{"compound": "fluorite CaF2", "system": "+1% biaxial strain parallel to (110)", "experimental value": "unstrained CaF2 (fluorite, Fm-3m): highest zone-centre phonon = 320 cm⁻¹ (Raman spectroscopy)", "method": "GGA-PBEsol", "remark": "without LO-TO splitting", "highest phonon wavenumber at q = 0 (without LO–TO splitting) [cm^-1]": 317}
{"compound": "Se5 Tl2", "space_group": "I4/m, tetragonal", "method": "WC", "calculated lowest direct band-gap energy E_dir [eV]": 0.902}
{"compound": "Ba1 Ga3 In1", "space_group": "I4mm, tetragonal", "method": "GGA-PBEsol", "enthalpy of formation [eV/atom]": -0.44}
{"compound": "C2 Mo1 N2 Nb3", "space_group": "P3m1, trigonal", "method": "r²SCAN", "calculated density [g cm⁻³]": 8.114, "average nearest-neighbor distance ⟨d_NN⟩ [Å]": 2.202, "lattice parameter a [Å]": 2.966, "cell parameter along the c axis [Å]": 11.46, "⟨d⟩ from the Mo site to its 6 NNs [Å]": 2.183}
{"compound": "B2AsSb", "space_group": "P-4m2", "method": "r²SCAN", "lowest zone-center optical phonon frequency (negative if imaginary) [cm^-1]": 161.2, "average κ_L at 300 K [W/m·K]": 296.8, "lattice thermal conductivity perpendicular to the c axis at 300 K [W/m·K]": 339.8, "κ_ph ∥ c at 300 K [W/m·K]": 210.9, "average lattice thermal conductivity of the isotopically pure crystal at 300 K [W/m·K]": 405.4}
{"compound": "As2 Ba1 O11 V2", "space_group": "R-3m, rhombohedral", "method": "r²SCAN", "enthalpy of formation [eV/atom]": -2.07}
{"compound": "Al1 In1 S2 Se1", "space_group": "Cc, monoclinic", "method": "HSE", "remark": "doubtful: it includes the strain energy of another functional's geometry", "excess enthalpy over a mechanical mixture of I41md In2S2Se and I41md Al2S2Se [meV per atom]": -4.331}
{"compound": "Hg1 Na2 S4 Si1", "space_group": "I-42m, tetragonal", "system": "-1.5% [110] uniaxial strain", "method": "PET-OMAD-S (machine-learned potential)", "average volume per atom [A^3/atom]": 23.9}
{"compound": "Cu2 Ga2 O5", "space_group": "R3m, rhombohedral", "method": "GGA-PBEsol", "average volume per atom [A^3/atom]": 10.8}
{"compound": "Au2 Ga2 Sc1 Sr1", "space_group": "P-3m1, trigonal", "method": "BEEF-vdW", "average volume per atom [A^3/atom]": 22.5}
{"compound": "Ca1 N1 Nb1 O2", "space_group": "P4mm, tetragonal", "method": "PBEsol+DMFT", "largest screened d-shell local moment in the paramagnetic phase [μ_B]": 0.030, "largest unscreened (instantaneous) d-shell local moment [μ_B]": 1.451}
{"compound": "Al1 N1 Si1 Zr1", "space_group": "P6_3mc, hexagonal", "method": "MS2", "remark": "doubtful: it includes the strain energy of another functional's geometry", "enthalpy of formation [eV/atom]": -0.28}